Simulation summary

BEEF-vdW gives chalcostibite CuSbS<sub>2</sub> [Pnma] (at a pressure of 8 GPa) a calculated band gap of 0.82 eV. In experiments on CuSbS2 (Pnma), the optical gap is 1.4 eV (taken as an indirect edge, at an unstated temperature, by diffuse reflectance, on a powder).

HSEsol gives Ti2InGa [P4/mmm] a calculated band gap of 0.00 eV.

WC gives Na<sub>3</sub>TaSe<sub>4</sub> (sodium tantalum selenide) [I-42m] a calculated band gap of 2.22 eV.

HSE06 hybrid DFT gives the Mg-Au-Al compound MgAu<sub>2</sub>Al [P6<sub>3</sub>/mmc] a calculated band gap of 0.00 eV.